First-principles data

At the PBEsol level, gallium(II) oxide (GaO) in #44 (-0.5% [010] uniaxial strain) shows an ε$_{s}$ of 8.3.

At the PET-MAD-S 1.6 (machine-learned potential) level, L12 PtPd$_{3}$ shows a volume per atom of 15.0 Å³ per atom.

According to r2SCAN, GaAl$_{4}$P$_{5}$ in #82 ((110) in-plane biaxial strain of -0.5%) has an ε$_{s}$ of 9.8.

According to HSE06+D3(BJ), InGaS$_{2}$Se in #36 (-2.25% [010] uniaxial strain) has a lowest optical-branch frequency at the BZ center (negative for an imaginary mode) of 44.61 1/cm.

According to HSE12, BaGaSi in #187 has a DOS within ~0.2 eV of E$_{F}$ of 0.324 states/eV per atom and a mean Fermi velocity ⟨v$_{F}$⟩ of 6.513 10⁵ m/s.

At the CAM-B3LYP level, CsSnGaF$_{6}$ in #1 ([001] axis strained by -3.6%, remaining dimensions unchanged) (remark: doubtful: this method may have relaxed the cell to another structure than the given one) shows a theoretical minimum direct band gap of 9.162 eV.

According to WC, SrPbF4 in R-3m (on the lattice of SrCaF4) has a theoretical minimum direct band gap of 4.885 eV.

According to MACE-MPA-0 (machine-learned potential), VIr3 in Pm-3m has a formation enthalpy of -0.47 eV/atom.

According to PBEsol, TaNO in I41md (-1.5% biaxial strain in the (001) plane) (remark: without LO-TO splitting) has a highest optical phonon frequency at Γ of 776 1/cm. As measured, unstrained TaNO (P21/c) has a highest zone-centre phonon of 835 cm⁻¹ (powder, Raman at ambient conditions).

According to MGGAC, RbBaSb in F-43m (remark: doubtful) has a direction-averaged hole mass m$_{h}$ (harmonic mean) of 1.319 m₀.

At the r2SCAN level, In$_{2}$Al$_{5}$As$_{4}$Sb$_{3}$ in #160 shows a volume per atom of 27.1 Å³ per atom.

At the r2SCAN level, CuRh2RuZr8 in I4/mmm shows a lattice parameter a of 4.651 Å, a c lattice constant of 21.34 Å, a ρ$_{calc}$ of 7.916 g/cm3 and a mean distance to the closest neighbouring atom of 2.843 Å.